* LiNbO3-type MgTiO₃ (R3c, No. 161), Fe(Mg), 1 in 8: HSE06 (remark: doubtful) calculated max. energy gap near EF 2.155 eV [expt.: undoped MgTiO3 (R-3): band gap = 3.7 eV (298 K)]
* beta-MgMoO4 (C2/m), In substituting for Mg (site 1 of 2), 1 in 4: r2SCANh calculated max. energy gap near EF 3.808 eV, calculated energy gap between occupied and unoccupied states 0.232 eV, total spin moment ms of the cell 1 μ_B, maximum spin magnetic moment on a single atom 0.327 μ_B [expt.: undoped MgMoO4 (C2/m): band gap = 4.97 eV (single crystal, optical absorption edge)]
* Li₂SO₄ (Cmcm, No. 63), V(O)⁰ (2-fold site), 42-atom cell: r2SCANh calculated max. energy gap near EF 7.250 eV, calculated energy gap between occupied and unoccupied states 7.250 eV
* Cd₇S₃Se₂Te₂ (Imm2, No. 44), Br(Te), 1 in 4: r2SCAN+D3(BJ)-ATM calculated max. energy gap near EF 0.576 eV, calculated energy gap between occupied and unoccupied states 0.000 eV
* stannite Cu₂CdSnTe₄, Zn(Cd), 1 in 4: HSE06 (remark: doubtful) calculated max. energy gap near EF 0.632 eV
* In₂CrMnO₆ (P1, No. 1), V(O)⁰ (site 1 of 6), 30-atom cell: GW (G0W0@r2SCAN) calculated max. energy gap near EF 0.785 eV, calculated energy gap between occupied and unoccupied states 0.785 eV
* TeSe2, sheet: r2SCAN calculated max. energy gap near EF 0.647 eV, calculated energy gap between occupied and unoccupied states 0.647 eV
* KH₄F₅ (C2/c, No. 15): HSE06 calculated max. energy gap near EF 9.793 eV, calculated energy gap between occupied and unoccupied states 9.793 eV